Simulation summary

Q: What does DFT-PBE give for GeSi3 in Cm?
A: The calculated energy gap is 0.33 eV.

Q: What does DFT-PBEsol give for Cs2MnS2 in Ibam (remark: doubtful: it includes the strain energy of another functional's geometry)?
A: The formation energy per atom is -0.94 eV per atom.

Task: estimate the rev-vdW-DF2 result for strontium zinc tungstate in Fm-3m (at 4 GPa).
Answer: calculated lowest direct band-gap energy E$_{dir}$ 3.272 eV

Task: estimate the DFT (LDA) result for SnSi$_5$ in P3m1.
Answer: average volume per atom 22.0 Å³/atom

Q: What does DFT-PBE give for spinel tritin tetranitride in Fd-3m?
A: The electron effective mass is 0.09 mₑ.

Q: What does DFT-PBE give for tetragonal LaVO4 in I41/amd?
A: The average volume per atom is 15.5 Å³/atom.
In experiments on LaVO4 (P21/c), the volume is 13.90 Å³/atom (293 K, diffraction).

Q: What does PET-MAD-S 1.6 (machine-learned potential) give for InAlN$_2$ in P4/mmm?
A: The isotropic shear modulus μ (Hill approximation) is 144.9 GPa, the Young's modulus (Voigt–Reuss–Hill average) is 357.4 GPa, the elastic constant C$_{11}$ is 454.8 GPa, the elastic constant C$_{12}$ is 56.37 GPa, the elastic constant C$_{13}$ is 160.2 GPa and the elastic constant C$_{33}$ is 347.5 GPa.

Task: estimate the DFT-PBE result for Ag$_3$Cu$_3$Bi$_2$ in Pmm2 (+3% biaxial strain in the (001) plane).
Answer: cell parameter a 4.596 angstrom, b-axis length 5.980 angstrom, unit cell dimension c 5.607 angstrom, volumetric mass density 10.05 g/cm³, ⟨d$_{NN}$⟩ 2.757 angstrom and minimum distance from Ag to its nearest neighbors 2.760 angstrom

Q: What does DFT-PBE give for cadmium metasilicate in Pmn2$_1$?
A: The formation energy per atom is -1.86 eV per atom.
Experimentally, CdSiO3 (phase not stated) has a formation enthalpy of -1189 kJ/mol (298 K).

Task: estimate the DFT-r2SCAN result for HfMoCN in P-6 (at 4 GPa).
Answer: D(E) averaged from about 0.4 eV below to about 0.4 eV above E$_F$ 0.287 states/eV per atom

Task: estimate the DFT-PBEsol result for LiCaSb in P4/nmm (+2% biaxial strain in the (001) plane).
Answer: cell parameter a 4.570 angstrom, unit cell dimension c 7.135 angstrom, volumetric mass density 3.762 g/cm³, ⟨d$_{NN}$⟩ 2.936 angstrom, minimum distance from Li to its nearest neighbors 2.830 angstrom and first-shell Li bond distance (max.) 3.255 angstrom

Q: What does optB86b-vdW give for W$_2$Mo$_3$ in C2/m (+2% uniaxial strain along [001], other dimensions held)?
A: The D(E) averaged from about 0.2 eV below to about 0.2 eV above E$_F$ is 0.581 states/eV per atom.

Q: What does Stillinger-Weber (force field) give for Cd$_3$Zn$_5$S$_8$ in P3m1 (+3% uniaxial strain along [1-100])?
A: The average volume per atom is 21.8 Å³/atom.

Q: What does PBE+D3 give for In$_2$PAs in P-4m2 (+3% uniaxial strain along [100])?
A: The average volume per atom is 28.1 Å³/atom.

Q: What does rev-vdW-DF2 give for AlBN$_2$ in Pmm2?
A: The average volume per atom is 11.7 Å³/atom.

Task: estimate the DFT-PBE result for SrCaRu2O6 in I-42m (+0.5% biaxial strain in the (001) plane).
Answer: D(E) averaged from about 0.2 eV below to about 0.2 eV above E$_F$ 0.475 states/eV per atom, spin polarization P close to the Fermi level -44.04 %, maximum local spin moment 1.331 μ_B, elastic strain energy 0.490 meV per atom and mean in-plane normal stress in the tension-positive convention 1.369 GPa

Task: estimate the PBEsol+D3 result for Mg5ZnS6 in Cmmm.
Answer: formation energy per atom -1.55 eV per atom

Task: estimate the PET-OMat-S (machine-learned potential) result for MgAgP in P-62m (remark: without LO-TO splitting).
Answer: maximum zone-center phonon frequency (no LO-TO splitting) 281 cm⁻¹

Q: What does PW91 give for a free-standing 2D crystal of W$_3$MoS$_7$Te (+1.2% biaxial strain in its plane)?
A: The hole eff. mass (directional harmonic avg.) is 2.216 mₑ.

Q: What does vdW-DF-cx give for La$_2$FeAlO$_6$ in P4/mmm (at 5 GPa)?
A: The D(E) averaged from about 0.2 eV below to about 0.2 eV above E$_F$ is 0.266 states/eV per atom and the spin polarization P close to the Fermi level is -58.05 %.

Task: estimate the DFT-PBEsol result for a sheet of PbBi2Te4.
Answer: electron affinity 4.42 eV

Q: What does PBE0 give for zinc germanium dinitride in R3m?
A: The calculated lowest direct band-gap energy E$_{dir}$ is 1.026 eV.
Experiment gives ZnGeN2 (Pna21) a band gap of 3.4 eV (vapor-liquid-solid grown, photoluminescence).

Q: What does PET-OMat-S (machine-learned potential) give for Rb$_2$GeSe$_3$ in C2/m (+3% biaxial strain in the (001) plane, other dimensions held)?
A: The elastic strain energy is 5.195 meV per atom and the mean in-plane normal stress in the tension-positive convention is 0.675 GPa.

Q: What does MACE-MPA-0 (machine-learned potential) give for TlGaPAs in P3m1 (+2% uniaxial strain along [0001])?
A: The elastic strain energy is 2.575 meV per atom and the longitudinal stress in uniaxial tension (+) or compression (−) is 1.601 GPa.